| compound | space group | case | functional | remark | result | observed |
|---|---|---|---|---|---|---|
| ordered Mg₀.₅Zn₀.₅O | R3m | biaxial ε_∥ = -2.25%, (10-10) plane | DFT (PBEsol) | - | unit-cell edge length c 15.36 Å; theoretical density 4.357 g cm⁻³; average nearest-neighbor distance ⟨d_NN⟩ 1.955 Å; minimum distance from Mg to its nearest neighbors 1.952 Å; first-shell Mg bond distance (max.) 1.958 Å; strain along the (10-10) plane normal 2.359 % | - |
| ScInAlN₃ | P3m1 | biaxial ε_∥ = +0.5%, (0001) plane | WC | - | V/N 10.8 Å³ per atom | - |
| ordered MgS₀.₅Te₀.₅ | P3m1 | - | DFT (PBEsol) | - | formation energy from the elements -1.06 eV/atom | - |
| polar orthorhombic zirconia | - | biaxial ε_∥ = +3%, (100) plane | HSE06@PBE | - | calculated lowest direct band-gap energy E_dir 5.705 eV | unstrained ZrO2 (monoclinic, P21/c): smallest direct gap 5.3 eV (electron energy loss spectroscopy) |
| lithium hydroxide | P4/nmm | uniaxially strained by -1.5% along [100] | PBE+D3(BJ) | - | energy difference ΔE with respect to the unstrained lattice 0.538 meV/atom; axial stress under uniaxial loading (tensile positive) -1.048 GPa | - |
| AgBi₃ | Pm-3m | - | MACE-MPA-0 (machine-learned potential) | without LO-TO splitting | highest phonon wavenumber at q = 0 (without LO–TO splitting) 46 cm⁻¹ | - |
| GaAlP2 | P3m1 | - | MACE-MPA-0 (machine-learned potential) | - | V/N 20.9 Å³ per atom | - |
| Sr₂RuHfO₆ | P4/mmm | - | TPSS | doubtful: it includes the strain energy of another functional's geometry | formation energy from the elements -2.61 eV/atom | - |
| ordered Mg₀.₅Cd₀.₂₅Zn₀.₂₅O | P4mm | uniaxially strained by +0.8% along [110] | MACE-MPA-0 (machine-learned potential) | - | energy difference ΔE with respect to the unstrained lattice 0.250 meV/atom; axial stress under uniaxial loading (tensile positive) 0.894 GPa | - |
| Ga₃PAs₂ | Imm2 | - | HSE06+D4 | - | calculated lowest direct band-gap energy E_dir 1.479 eV | - |
| ScIn₄GaN₆ | P3m1 | biaxial ε_∥ = +1%, (0001) plane | DFT (LDA) | - | lattice parameter a 3.488 Å; unit-cell edge length c 16.37 Å; theoretical density 6.336 g cm⁻³; average nearest-neighbor distance ⟨d_NN⟩ 2.077 Å; minimum distance from In to its nearest neighbors 2.128 Å; first-shell In bond distance (max.) 2.175 Å | - |
| NbZr₂TiO₈ | C2/m | - | DFT (PBEsol) | - | mean distance between the niobium site and the 6 closest atoms 2.015 Å | - |
| LaSb₂As₃ | P-6m2 | biaxial ε_∥ = +1.5%, (10-10) plane | DFT (r2SCAN) | doubtful | D(E) averaged from about 0.2 eV below to about 0.2 eV above E_F 0.287 states/eV per atom | - |
| nickel oxide | - | sheet, keeping the SnO lattice | DFT (PBEsol) | - | D(E) averaged from about 0.4 eV below to about 0.4 eV above E_F 1.055 states/eV per atom; spin polarisation in the vicinity of the Fermi level -30.39 %; largest atomic spin magnetic moment 0.568 μ_B | - |
| ordered WS₀.₅Se₁.₅ | - | sheet | HSE06@PBE | - | calculated lowest direct band-gap energy E_dir 2.080 eV | - |
| SbO₂F | P4/mmm | - | DFT (r2SCAN) | - | theoretical density 4.905 g cm⁻³; average nearest-neighbor distance ⟨d_NN⟩ 1.930 Å; lattice parameter a 3.786 Å; unit-cell edge length c 4.079 Å; mean distance between the antimony site and the 6 closest atoms 1.942 Å | - |